{"compound": "LaTaO4", "space_group": "Pbca", "system": "+1.2% biaxial strain in the (001) plane", "method": "r2SCAN+SOC", "volume per atom [Å³/atom]": 14.0, "experiment": "unstrained LaTaO4 (Pbca): volume = 13.66 Å³/atom (diffraction)"}
{"compound": "SbGaCl6", "space_group": "R-3", "method": "DFT (PBEsol)", "bulk modulus K [GPa]": 28}
{"compound": "CdZrCu4", "space_group": "F-43m", "method": "r2SCAN meta-GGA", "formation energy per atom [eV per atom]": -0.16}
{"compound": "fcc NpH2", "method": "HSE06 hybrid DFT", "remark": "not the ground state", "maximum site-projected spin moment [μ_B]": 2.890}
{"compound": "Cs2NaVClF5", "space_group": "I4mm", "system": "spins alternating (101) planes", "method": "HSEsol", "calculated E_gap [eV]": 3.47}
{"compound": "PtPdSe3S", "space_group": "P-1", "system": "P-1 order with 42% unlike pairs", "method": "MACE-MPA-0 (machine-learned potential)", "remark": "doubtful: it includes the strain energy of another functional's geometry", "energy difference ΔE with respect to the Cm ordered configuration [meV per atom]": 4.948}
{"compound": "wurtzite-derived ZnSiN2", "method": "HSE06 hybrid DFT", "volume per atom [Å³/atom]": 10.3}
{"compound": "CrAsSiO", "space_group": "Pmma", "method": "HSE06 hybrid DFT", "remark": "doubtful: it includes the strain energy of another functional's geometry", "formation energy per atom [eV per atom]": -0.58}